Formula & Symmetry & System & Theory & Volume per atom [Å³/atom] & experiment \\
\hline
tetragonal In1 P1 S4 & I$\bar{4}$ & biaxially strained by -1% in the (001) plane & DFT-PBE & 26 & unstrained In1 P1 S4 (I-4): volume = 23.87 Å³/atom (diffraction) \\